Task: estimate the r2SCAN with spin-orbit coupling result for AgBiHgI6 [R3].
Answer: r²SCAN spin-splitting energy ΔE at the VBM 2 meV, r2SCAN-calculated Rashba SOC parameter α of the VB edge 0.04 eV Å, CB-edge spin splitting Δc from r2SCAN 293 meV and ΔE_valley (VBM, r2SCAN) 0.000 meV

Q: What does r2SCAN+rVV10 give for K2InNbS4 [I-42m]?
A: The V/N is 27.4 Å3/atom.

Task: estimate the r2SCAN+rVV10 result for ZrSn6F16 [C2/c].
Answer: magnetic moment 0.00 μ_B/atom

Task: estimate the r2SCAN result for Ag9Au7S8 [R-3m].
Answer: formation enthalpy -0.14 eV/atom

Task: estimate the HSE06 result for MgWO4 [C2].
Answer: calculated energy band gap 4.38 eV
As measured, MgWO4 (wolframite, monoclinic, P2/c) has a band gap of 4.06 eV.

Task: estimate the r2SCAN result for LiRuCuSi [F-43m].
Answer: formation enthalpy -0.32 eV/atom

Q: What does r2SCAN give for YbB2C2 [P4/mbm]?
A: The formation enthalpy is -0.50 eV/atom.

Task: estimate the G0W0 with spin-orbit coupling result for NaCaSbF6 [P3].
Answer: calculated energy band gap 7.59 eV

Task: estimate the r2SCAN result for RuRh2Be [P4/mmm].
Answer: V/N 12.1 Å3/atom

Q: What does r2SCAN+rVV10 give for Bi2Br3Cl3 [P3]?
A: The density ρ is 5.44 g/cc, the energy relative to the most stable decomposition products is 22 meV atom⁻¹ and the cohesive energy per atom is 2.68 eV/atom.

Task: estimate the r2SCAN result for CaPtGa2 [Cmcm].
Answer: density ρ 8.17 g/cc, energy relative to the most stable decomposition products -9 meV atom⁻¹, cohesive energy per atom 4.21 eV/atom and N(EF) 0.42 per eV per atom

Q: What does HSE06 give for Li2TiWO6 [R3]?
A: The static k value is 22.3.

Task: estimate the r2SCAN result for ZrSb [P63/mmc].
Answer: formation enthalpy -0.80 eV/atom

Q: What does r2SCAN give for CsTaO3 [R3m] (remark: without LO-TO splitting)?
A: The highest phonon wavenumber at q = 0 (without LO–TO splitting) is 610 cm-1.

Q: What does r2SCAN give for Ca(SCN)2 [P-421m]?
A: The formation enthalpy is -0.43 eV/atom.

Task: estimate the r2SCAN+rVV10 result for HfCuSiAs [P4/nmm].
Answer: density ρ 9.12 g/cc, energy relative to the most stable decomposition products 2 meV atom⁻¹, cohesive energy per atom 5.29 eV/atom and N(EF) 0.15 per eV per atom